{"formula": "Sr21La6O26", "sg": "Fm-3m, no. 225", "xc": "DFT (r2SCAN)", "calculated band gap E_g [eV]": 0.00}
{"formula": "LaNbO4", "sg": "C2/c, no. 15", "experiment": "LaNbO4 (monoclinic fergusonite, C2/c): band gap = 4.35 eV (powder, UV-vis diffuse reflectance)", "xc": "DFT (r2SCAN)", "calculated band gap E_g [eV]": 4.19}